Simulation summary

AuCu (space group Pm-3m) by DFT (PBEsol) → volume 14.2 Å³ per atom [measured: AuCu (P4/mmm): volume = 14.39 Å³/atom (diffraction)]
Sb2WO6 (space group C2/m) by PET-OMat-S (machine-learned potential) → volume 14.6 Å³ per atom [measured: Sb2WO6 (P-1): volume = 14.04 Å³/atom (295 K, diffraction)]
BrSbSe (space group P6<sub>3</sub>mc) by rev-vdW-DF2 → volume 29.9 Å³ per atom
SnSi2O6 (space group C222), P2 order with 33% unlike pairs by rigid-ion Morse (force field) → volume 16.5 Å³ per atom
Ge<sub>3</sub>Ir<sub>2</sub>Pt<sub>5</sub>Si<sub>5</sub> (space group R3m) by GAM → volume 16.9 Å³ per atom
C18H8B2N4O4 (space group P-1), at 3 GPa by CHGNet 0.3.0+D3(BJ) (machine-learned potential) (remark: doubtful: the cell isn't fully relaxed) → volume 8.9 Å³ per atom [measured: C18H8B2N4O4 (P-1) at ambient pressure: volume = 11.64 Å³/atom (173 K, diffraction)]
FeNZr<sub>2</sub> (space group P6<sub>3</sub>/mmc) by PET-OMat-S (machine-learned potential) → volume 15.0 Å³ per atom
rock-salt AlN, uniaxial strain ∥ [110]: -1% by SCAN+rVV10 → volume 8.1 Å³ per atom [measured: unstrained AlN (P63mc): volume = 10.43 Å³/atom (diffraction)]